Calculated properties

[PET-MAD-S 1.6 (machine-learned potential)] NbWO₄ (Cmmm): atomic volume = 11.4 Å^3/atom
[DFT (PBEsol)] tetragonal SrSnO₃ (I4/mcm): atomic volume = 13.3 Å^3/atom [observed: SrSnO3 (Pnma): volume 13.07 Å³/atom (diffraction)]